According to DFT-PBE, cubic perovskite barium lithium fluoride has a lowest optical phonon frequency at Γ (imaginary shown as negative) of 107.7 1/cm, an ε_∞ (isotropic average) of 2.589, a long-wavelength index of refraction (isotropic average) of 1.609 and a birefringence (n_e − n_o) of 0.000. As measured, it has a refractive index of 1.544 (powder, at 589 nm, grain immersion).

At the vdW-DF-C09 level, TiPtTe4 (P2/m) (remark: doubtful: it includes the strain energy of another functional's geometry) shows an enthalpy of formation of -0.39 eV/atom.

According to DFT-PBE, monoclinic Al2SbBi (Pm, #6) (Pm-ordered, unlike-pair fraction 44%) has a m_e* of 0.04 m₀.

At the PET-OMat-S (machine-learned potential) level, orthorhombic HgPdSi2 (Cmcm, #63) shows a K_0 of 87 GPa.

At the DFT-PBE level, cubic CsHgCl3 (Pm-3m) shows an aggregate compressional wave velocity V_P of 3.007 km/s, an aggregate shear-wave velocity V_S of 1.474 km/s and a Debye temperature (elastic) of 156.1 K.

According to DFT-PBEsol, trigonal PdNi2 (P-3m1, #164) (-1% [0001] uniaxial strain) (remark: doubtful: the run may have ended in a false, metastable or unconverged electronic or spin state) has a magnetic moment per atom of 0.00 Bohr magnetons per atom.

According to DFT-PBE, tetragonal V2CrFe (P4/mmm, #123) has an enthalpy of formation of -0.16 eV/atom.

According to MACE-MPA-0 (machine-learned potential), Hg2MgTe3 (P3m1) has a VRH shear modulus G of 13.76 GPa, an isotropic Young's modulus in the Voigt–Reuss–Hill (VRH) scheme of 36.49 GPa, a second-order elastic constant C11 of 58.90 GPa, a second-order elastic constant C12 of 26.85 GPa, a second-order elastic constant C13 of 20.58 GPa and a second-order elastic constant C33 of 60.18 GPa.

According to DFT-r2SCAN, rhombohedral CdZrO3 (cadmium zirconate) (R3c, #161) has a K_0 of 178 GPa.

At the DFT-PBE level, wurtzite Si0.5Ge0.5 (P63mc, #186) (remark: without LO-TO splitting) shows an ω_max(Γ) of 399 1/cm. In experiments on Si0.5Ge0.5 (diamond-type random alloy, Fd-3m), the highest zone-centre phonon is 490 cm⁻¹ (film, 300 K, Raman scattering).

At the HSE06@PBE level, Ta2O5 (Cmmm) (-2.4% uniaxial strain along [001]) shows a computed direct gap E_g,dir of 4.647 eV. When unstrained Ta2O5 (Amm2) is measured, the band gap is 4.0 eV (powder, diffuse reflectance).

According to DFT-PBEsol, Si6Ge5C (Cm) (+1.8% shear strain between [001] and [010]) has an energy relative to the unstrained structure of 1.315 meV/atom and a τ of 1.226 GPa.

According to DFT-PBE, cubic MoV2 (Fd-3m, #227) has a density of states N(E) averaged over approximately E_F ± 0.2 eV of 0.634 states/eV per atom, a VRH shear modulus G of 77.39 GPa, an isotropic Young's modulus in the Voigt–Reuss–Hill (VRH) scheme of 207.0 GPa, a second-order elastic constant C11 of 320.5 GPa, a second-order elastic constant C12 of 157.9 GPa and a second-order elastic constant C44 of 74.90 GPa.

At the DFT-r2SCAN level, rhombohedral ordered In0.4Al0.6N (R-3m, #166) shows an atomic volume of 10.0 Å³/atom.

According to DFT (LDA), scacchite (manganous chloride) (R-3m, #166) (remark: not the ground state; without LO-TO splitting) has an ω_max(Γ) of 264 1/cm. Experiment gives it a highest zone-centre phonon of 234.5 cm⁻¹ (298 K, A1g mode, Raman).

At the LAK level, tetragonal rutile tin(IV) oxide shows a directional harmonic mean hole mass ⟨1/m_h*⟩⁻¹ of 1.501 m₀.

At the DFT (LDA) level, trigonal NbHf2C2N (P3m1, #156) shows a density of states N(E) averaged over approximately E_F ± 0.2 eV of 0.267 states/eV per atom.

According to DFT-PBEsol, SbRuO3 (P4mm) has a density of states N(E) averaged over approximately E_F ± 0.2 eV of 0.433 states/eV per atom.

At the DFT-PBE level, HfSnO4 (P-4m2) shows a m_e* of 0.28 m₀.

According to DFT-PBEsol, tetragonal B4AsPN2 (P-42m, #111) has a volumetric mass density of 4.076 g/cm^3, a mean NN distance of 1.750 Å, a unit cell dimension a of 4.143 Å, a lattice parameter c of 4.205 Å and an average B-site bond length (4 nearest neighbors) of 1.811 Å.

At the MS2 level, CoNbO4 (Cmmm) (at 10 GPa) shows a computed bandgap energy of 0.00 eV.

At the DFT-PBEsol level, monoclinic Li5SbO5 (C2/m, #12) (+3% [001] uniaxial strain) (remark: without LO-TO splitting) shows an ω_max(Γ) of 693 1/cm.

According to DFT-PBE, monoclinic YNbO4 (yttrium orthoniobate) (P21, #4) has an atomic volume of 12.3 Å³/atom. In the lab, YNbO4 (C2/c) shows a volume of 12.36 Å³/atom (diffraction).

At the DFT-PBEsol level, beta-ErH2 (Fm-3m) (remark: without LO-TO splitting) shows an ω_max(Γ) of 1108 1/cm.